Simulation summary

Formula & Space group & Case & Method & Remark & Result & experiment \\
\hline
Cs2ThSnS4 & P2/m & - & MGGAC & doubtful & m$_{h}$* (harmonic average over directions) 0.516 m_e & - \\
RhIr$_{7}$ & Fm$\bar{3}$m & - & PBEsol & - & ν (Hill average) 0.240; speed of sound (longitudinal, polycrystalline) 5.676 km s⁻¹; v$_{t}$ (polycrystal) 3.319 km s⁻¹; Debye temperature from elastic wave velocities 455.0 K & - \\
SnSi2Ge3 & P3m1 & - & PET-OMat-S (machine-learned potential) & - & Voigt–Reuss–Hill shear modulus 38.36 GPa; VRH Young's modulus 94.62 GPa; elastic stiffness coefficient c$_{11}$ 113.0 GPa; elastic stiffness coefficient c$_{12}$ 33.47 GPa; elastic stiffness coefficient c$_{13}$ 27.72 GPa; elastic stiffness coefficient c$_{33}$ 128.7 GPa & - \\
LiCaCoH$_{6}$ & F$\bar{4}$3m & - & PBE0 & - & theoretical smallest direct gap 5.266 eV & - \\
Mg$_{2}$Pd$_{3}$Sn & P$\bar{3}$m1 & - & r2SCAN & - & theoretical energy band gap 0.0 eV & - \\
HfTaMo2 & P4/mmm & - & HISS+SOC & - & volume 17 A^3/atom & - \\
NiCuC$_{4}$N$_{4}$ & Cmcm & - & LDA & doubtful: the run may have ended in a false, metastable or unconverged electronic or spin state & total magnetic moment per atom 0.0 μ_B/atom & - \\
Fr$_{3}$CsCuBr$_{3}$ & Amm2 & - & PBEsol & - & electron effective mass m* 0.56 m_e & - \\
Sr2In2O5 & P4/mmm & - & LDA & doubtful: the gap is so narrow that the bands may be inverted & m$_{h}$* (harmonic average over directions) 0.786 m_e & - \\
AlNb$_{2}$B$_{6}$ & P6/mmm & using the MgNb$_{2}$B$_{6}$ cell parameters & HSE06 & - & theoretical energy band gap 0.0 eV & - \\
Sn2SSe2Te & P3m1 & - & rev-vdW-DF2 & without LO-TO splitting & maximum zone-center phonon frequency (no LO-TO splitting) 271 1/cm & - \\
SiO2 & P6322 & +0.8% uniaxial strain along [0001] & Vashishta (force field) & without LO-TO splitting & maximum zone-center phonon frequency (no LO-TO splitting) 579 1/cm & unstrained SiO2 (P42/mnm): highest zone-centre phonon 966.2 cm⁻¹ (Raman) \\
NbCo$_{2}$Ga & I4/mmm & - & r2SCAN+rVV10 & - & average DOS within approximately ±0.4 eV of the Fermi level 0.259 states/eV per atom; electron spin polarization in an energy window around E$_{F}$ 74.69 %; maximum spin magnetic moment on a single atom 1.169 Bohr magnetons & - \\
La$_{6}$N$_{2}$O$_{2}$SeS$_{3}$ & Cm & - & PBEsol & - & E$_{form}$ -2.4 eV per atom & - \\
Lu$_{2}$CCl$_{2}$ & R$\bar{3}$m & - & HSEsol+SOC & - & theoretical energy band gap 1.6 eV & - \\
At2Cl & C2 & - & rVV10 & - & bulk modulus B 15 GPa & - \\
K2SnH6 & Fm-3m & - & LDA & - & m$_{h}$* (harmonic average over directions) 0.607 m_e; Voigt–Reuss–Hill shear modulus 10.32 GPa; VRH Young's modulus 26.51 GPa; elastic stiffness coefficient c$_{11}$ 31.30 GPa; elastic stiffness coefficient c$_{12}$ 15.09 GPa & - \\
ScSi2 & Cmcm & - & r2SCAN & - & volume 17 A^3/atom & ScSi2 (P6/mmm): volume 15.02 Å³/atom (diffraction) \\
PdAg$_{5}$ & Cmmm & - & r2SCAN & - & lattice constant a 4.100 Å; unit cell dimension b 12.11 Å; c-axis length 4.065 Å; density 10.62 g cm⁻³; mean nearest-neighbour distance 2.851 Å; shortest bond length from Pd to its first coordination sphere 2.848 Å & - \\
CuHg$_{2}$GaTe$_{4}$ & I$\bar{4}$ & - & PBEsol & - & volume 30 A^3/atom & - \\
KNaAu$_{2}$S$_{2}$ & Amm2 & - & r2SCAN & - & electron effective mass m* 0.62 m_e & - \\
MgZrRu$_{4}$ & F$\bar{4}$3m & biaxially strained by +3% in the (001) plane & HSE06 & - & average DOS within approximately ±0.2 eV of the Fermi level 0.675 states/eV per atom; strain energy 11.91 meV/atom; average in-plane stress (σ$_{xx}$ + σ$_{yy}$)/2 (tensile > 0) 4.216 GPa & - \\
ScCo$_{2}$BSi & I4mm & - & r2SCAN & - & average DOS within approximately ±0.2 eV of the Fermi level 0.361 states/eV per atom; polarization-averaged intraband plasma energy 4.993 eV; bare in-plane plasma frequency ω$_{p}$,ab 4.295 eV; c-axis Drude plasma frequency 6.156 eV; ρ$_{0λ}$ averaged over transport directions 11.18 10⁻¹⁶ Ω m²; basal-plane ρλ 14.41 10⁻¹⁶ Ω m² & - \\
SrLaSi$_{4}$ & I$\bar{4}$m2 & - & vdW-DF2 & - & volume 24 A^3/atom & - \\
InGa5As3Sb3 & P3m1 & +2.4% biaxial strain in the (0001) plane, other dimensions held & r2SCAN & without LO-TO splitting & maximum zone-center phonon frequency (no LO-TO splitting) 243 1/cm & - \\
InGa2Al2As5 & R3m & - & PBEsol & - & bulk modulus B 67 GPa & - \\
CdHgSeTe & Pm & -0.8% uniaxial strain along [001] & N12 & without LO-TO splitting & maximum zone-center phonon frequency (no LO-TO splitting) 167 1/cm & - \\
BaPdIn & P$\bar{6}$m2 & - & PBEsol & without LO-TO splitting & maximum zone-center phonon frequency (no LO-TO splitting) 160 1/cm & - \\
Sr$_{2}$YInAg$_{2}$Se$_{6}$ & Cm & - & PBEsol & - & volume 25 A^3/atom & - \\
CaAuSi & P$\bar{6}$m2 & - & PBEsol & doubtful: it relaxed to a cell whose proportions differ from the given one's by over 8% & volume 20 A^3/atom & - \\
MgCN$_{2}$ & P6$_{3}$/mmc & ε_[1$\bar{1}$00] = -3.6%, uniaxial & HSE06 & - & volume 11 A^3/atom & - \\
Sc$_{3}$Te$_{2}$Se & P$\bar{3}$m1 & -4.5% [0001] uniaxial strain, lateral dimensions fixed & SCAN & - & theoretical energy band gap 0.0 eV & - \\